How well do first-principles methods describe Nb2O2(SO4)3 (Pna21)?

Volume: experiment: 13.31 Å³/atom (153 K, diffraction) | calculated: r2SCAN+rVV10 13.15 Å³/atom; r²SCAN 13.54 Å³/atom